Simulation summary

In the lab, BaCO3 (Pnma) shows a volume of 15.23 Å³/atom (diffraction).
Q: What does SevenNet-l3i5 (machine-learned potential) give for barium carbonate (BaCO3) (P6_3/mmc)?
A: The cell volume per atom is 15.1 Å³/atom.

Task: estimate the r2SCAN result for Hf3ZrO8 (P-4m2) ((100) biaxial strain, ε = -1%).
Answer: cell volume per atom 10.9 Å³/atom

Q: What does MACE-MPA-0 (machine-learned potential) give for RbNaPb2Cl6 (P4/mmm)?
A: The cell volume per atom is 36.8 Å³/atom.

Q: What does LDA give for Mg3Cd4HgSe8 (Pm) ((010) biaxial strain, ε = +2%)?
A: The cell volume per atom is 26.9 Å³/atom.

Task: estimate the revTPSS result for Cd2SbNbAs4 (Pmm2).
Answer: cell volume per atom 28.2 Å³/atom

Task: estimate the PBE result for FePtPdNi (Cmmm).
Answer: cell volume per atom 13.7 Å³/atom

In experiments on unstrained NiSb (P63/mmc), the volume is 17.22 Å³/atom (diffraction).
Task: estimate the MACE-MPA-0 (machine-learned potential) result for breithauptite (nickel antimonide) ((0001) biaxial strain, ε = -1%).
Answer: cell volume per atom 17.5 Å³/atom

Q: What does PBEsol give for SnSiO4 (I41/a)?
A: The cell volume per atom is 10.2 Å³/atom.

Q: What does LDA give for InAlN2 (P3m1)?
A: The cell volume per atom is 12.7 Å³/atom.

Q: What does PBE+D3(BJ) give for zinc diselenide (ZnSe2) (P6_3/mmc)?
A: The cell volume per atom is 20.1 Å³/atom.

Measurements on unstrained MgCl2 (P-3m1) find a volume of 22.68 Å³/atom (diffraction).
Q: What does MACE-MPA-0 (machine-learned potential) give for magnesium dichloride (MgCl2) (P4_2/mnm) ((001) biaxial strain, ε = -2%)?
A: The cell volume per atom is 22.0 Å³/atom.

Task: estimate the GFN1-xTB (tight binding) result for In2PAs (Pmn2_1) (+1% [100] uniaxial strain).
Answer: cell volume per atom 27.3 Å³/atom

Q: What does PET-MAD-S 1.6 (machine-learned potential) give for CaPt (P2_13)?
A: The cell volume per atom is 21.7 Å³/atom.

Task: estimate the PBE result for Rb2NiTe2 (Immm).
Answer: cell volume per atom 34.9 Å³/atom

Q: What does r2SCAN give for HfNbCN (R3m) (+3% uniaxial strain along [1-100])?
A: The cell volume per atom is 11.7 Å³/atom.

Task: estimate the PET-OMat-S (machine-learned potential) result for Ga5Cl9 (R-3c) (under 6 GPa pressure).
Answer: cell volume per atom 21.1 Å³/atom

Q: What does MACE-MPA-0 (machine-learned potential) give for Pt3Ni4Ge3Si (P3m1)?
A: The cell volume per atom is 14.5 Å³/atom.

Task: estimate the PBE result for In2Al2PSb3 (R3m).
Answer: cell volume per atom 30.8 Å³/atom

Q: What does PBE+D3(BJ) give for WSeTe (P-6m2) ((0001) biaxial strain, ε = +3%)?
A: The cell volume per atom is 23.0 Å³/atom.

Q: What does PBEsol give for Al5PAs4 (R3m)?
A: The cell volume per atom is 22.4 Å³/atom.

Q: What does PBE+D3(BJ) give for TiMoS4 (P-6m2) (under 4 GPa pressure)?
A: The cell volume per atom is 16.6 Å³/atom.

When CaO (Fm-3m) at ambient pressure is measured, the volume is 13.91 Å³/atom (diffraction).
Q: What does PET-OMat-S (machine-learned potential) give for rock-salt quicklime (under 3 GPa pressure)?
A: The cell volume per atom is 13.8 Å³/atom.

Q: What does r2SCAN+D3(BJ) give for HfMoS4 (P-6m2)?
A: The cell volume per atom is 19.8 Å³/atom.

Q: What does LDA give for Mg2ZnO3 (P-3m1) (+2.4% biaxial strain in the (0001) plane)?
A: The cell volume per atom is 9.7 Å³/atom.

Measurements on Ca2SiO4 (Pnma) find a volume of 14.02 Å³/atom (diffraction).
Q: What does r2SCAN give for gamma-C2S (Pnma)?
A: The cell volume per atom is 13.8 Å³/atom.

Q: What does BLYP give for FeCo3PtNi3 (P-4m2)?
A: The cell volume per atom is 12.1 Å³/atom.

Experimentally, Si3N4 (P31c) has a volume of 10.49 Å³/atom (diffraction).
Task: estimate the SevenNet-0 (machine-learned potential) result for α-silicon nitride (P31c).
Answer: cell volume per atom 10.7 Å³/atom

Task: estimate the GFN1-xTB (tight binding) result for In5AlP4As2 (P3m1) (-2% biaxial strain in the (0001) plane).
Answer: cell volume per atom 25.2 Å³/atom

Measurements on Ge (Fd-3m) find a volume of 22.64 Å³/atom (298 K, diffraction).
Task: estimate the r2SCAN result for 4H-germanium.
Answer: cell volume per atom 22.8 Å³/atom

When unstrained ZnTe (F-43m) is measured, the volume is 28.22 Å³/atom (diffraction).
Task: estimate the bond-order (force field) result for cubic zinc telluride (-1.6% [001] uniaxial strain).
Answer: cell volume per atom 27.3 Å³/atom

Task: estimate the PBE+D3(BJ) result for Bi2Sb2Se3Te3 (R3m) ((0001) biaxial strain, ε = +1%).
Answer: cell volume per atom 30.0 Å³/atom

Task: estimate the r2SCAN result for TaIrO4 (P21/c) (at 10 GPa).
Answer: cell volume per atom 9.9 Å³/atom